First-principles data

WCSi (I4mm); AM05; average volume per atom: 11.6 Å^3/atom
In2AlPAs2 (I-4m2); GGA-PBEsol; average volume per atom: 25.4 Å^3/atom
zinc-blende copper(I) bromide, pressure: 2 GPa; GFN1-xTB (tight binding); average volume per atom: 23.6 Å^3/atom; vs measured: CuBr (F-43m) at ambient pressure: volume = 23.09 Å³/atom (diffraction)
CsCl-type rhodium aluminide; rev-vdW-DF2; average volume per atom: 13.5 Å^3/atom
Al3Ag (P-6m2); PET-OMat-S (machine-learned potential); average volume per atom: 16.8 Å^3/atom
antiperovskite Ca3NSb, under uniaxial strain of +2.4% in the [001] direction; MACE-MPA-0 (machine-learned potential); average volume per atom: 23.4 Å^3/atom; vs measured: unstrained Ca3NSb (Pm-3m): volume = 22.87 Å³/atom (diffraction)
CuPtMo2 (P4mm); r²SCAN; average volume per atom: 14.7 Å^3/atom
Zr2Ag (I4/mmm), -0.75% biaxial strain in the (001) plane; PET-OMat-S (machine-learned potential); average volume per atom: 21.4 Å^3/atom; vs measured: unstrained Zr2Ag (I4/mmm): volume = 21.08 Å³/atom (diffraction)
Na2Te (Fm-3m); rev-vdW-DF2; average volume per atom: 31.9 Å^3/atom; vs measured: volume = 32.42 Å³/atom (diffraction)
galena (lead sulfide) (Fm-3m); r²SCAN; average volume per atom: 26.7 Å^3/atom; vs measured: volume = 25.86 Å³/atom (120 K, diffraction)
antifluorite Na2Se (Fm-3m), +3% biaxial strain in the (001) plane; r²SCAN+D3(BJ); average volume per atom: 26.4 Å^3/atom; vs measured: unstrained Na2Se (Fm-3m): volume = 26.31 Å³/atom (diffraction)
Al2CuRu (P4/mmm); PET-OMAD-S (machine-learned potential); average volume per atom: 13.0 Å^3/atom
Pt2Al3 (P-3m1); PW91; average volume per atom: 16.4 Å^3/atom
platinum (Fm-3m), pressure: 5 GPa; PET-OMAD-S (machine-learned potential); average volume per atom: 14.7 Å^3/atom; vs measured: Pt (Fm-3m) at ambient pressure: volume = 15.08 Å³/atom (diffraction)
β-Sn (I41/amd), at 1 GPa; GGA-PBEsol; average volume per atom: 26.4 Å^3/atom; vs measured: Sn (I41/amd) at ambient pressure: volume = 27.05 Å³/atom (diffraction)
BaSi4 (I4/mmm); MACE-MPA-0 (machine-learned potential); average volume per atom: 21.5 Å^3/atom
CuScS2 (P3m1), under uniaxial strain of +1.6% in the [0001] direction; GGA-PBEsol; average volume per atom: 17.7 Å^3/atom; vs measured: unstrained CuScS2 (P3m1): volume = 18.40 Å³/atom (diffraction)
Ba3SrO4 (Pm-3m); DFT-LDA; average volume per atom: 19.4 Å^3/atom
cubic Laves phase Zn2Hf, (001)-plane biaxial strain: -0.8%; DFT-LDA; average volume per atom: 14.8 Å^3/atom; vs measured: unstrained Zn2Hf (Fd-3m): volume = 16.34 Å³/atom (diffraction)
B2NP (Cm), under uniaxial strain of +1.5% in the [010] direction; GFN1-xTB (tight binding); average volume per atom: 9.9 Å^3/atom
brucite MgH2O2, pressure: 1.5 GPa; r²SCAN+D4; average volume per atom: 7.6 Å^3/atom; vs measured: MgH2O2 (P-3m1) at ambient pressure: volume = 8.15 Å³/atom (diffraction)
Zr2CN (P4/mmm); PET-OMat-S (machine-learned potential); average volume per atom: 12.6 Å^3/atom
fluorite-type copper dialuminide; GGA-PBEsol; average volume per atom: 15.6 Å^3/atom; vs measured: CuAl2 (I4/mcm): volume = 14.96 Å³/atom (diffraction)
rhombohedral antimony (R-3m), (10-10)-plane biaxial strain: +2%; GGA-PBE; average volume per atom: 33.4 Å^3/atom; vs measured: unstrained Sb (R-3m): volume = 30.21 Å³/atom (299 K, diffraction)